First-principles data

According to SG4, Zr5Si4 (R-3m, no. 166) (+2.25% biaxial strain in (0001), no Poisson relaxation) has a density of states N(E) averaged over approximately EF ± 0.2 eV of 0.375 states/eV per atom and a mean biaxial stress (tension positive) of 5.194 GPa.

According to SCAN, NbPt (P4/nmm) has an average volume per atom of 17 A^3/atom.

At the HSE06+D3 level, He (Fm-3m, no. 225) (remark: doubtful: two programs disagree under rVV10) shows an average volume per atom of 13 A^3/atom.

At the MS-PBEl level, Ti5Co6Ni (Immm, no. 71) (pressure: 4.5 GPa) shows a density of states N(E) averaged over approximately EF ± 0.4 eV of 0.724 states/eV per atom.

According to DFT (LDA), LaPtAuGa2 (P4/nmm, no. 129) has a density of states N(E) averaged over approximately EF ± 0.2 eV of 0.537 states/eV per atom.

At the GW (G0W0@HSE06) level, beta-acetonitrile (C2H3N) (Cmc21) (at 2 GPa) shows a theoretical Eg^dir of 10.81 eV.

At the DFT-r2SCAN level, alpha-Fe2O3 (R-3c) shows an average volume per atom of 10 A^3/atom. In the lab, it shows a volume of 10.04 Å³/atom (diffraction).

At the SevenNet-0 (machine-learned potential) level, GdRu2GeSi (I4mm, no. 107) shows a G_VRH of 42.43 GPa, an E_Hill of 114.8 GPa, a C11 of 203.2 GPa, a C12 of 102.0 GPa, a C13 of 94.23 GPa and a C33 of 187.1 GPa.

According to DFT (LDA), Ir2SnPb7 (Cm, no. 8) (biaxial ε∥ = +1.5%, (001) plane) has a density of states N(E) averaged over approximately EF ± 0.2 eV of 0.478 states/eV per atom.

According to DFT-PBEsol, FeV2Si2 (P4/mbm, no. 127) has a refractive index at 589 nm of 3.037, a refractive index at 193 nm of 2.239 and an extinction coefficient at 193 nm of 1.839.

At the DFT (LDA) level, In2S2Te (Immm, no. 71) (remark: doubtful: it includes the strain energy of another functional's geometry) shows a formation energy of -0.4 eV atom⁻¹.

At the DFT-PBEsol level, Cs2ZrClBr5 (I4mm, no. 107) shows a bulk modulus B of 11 GPa.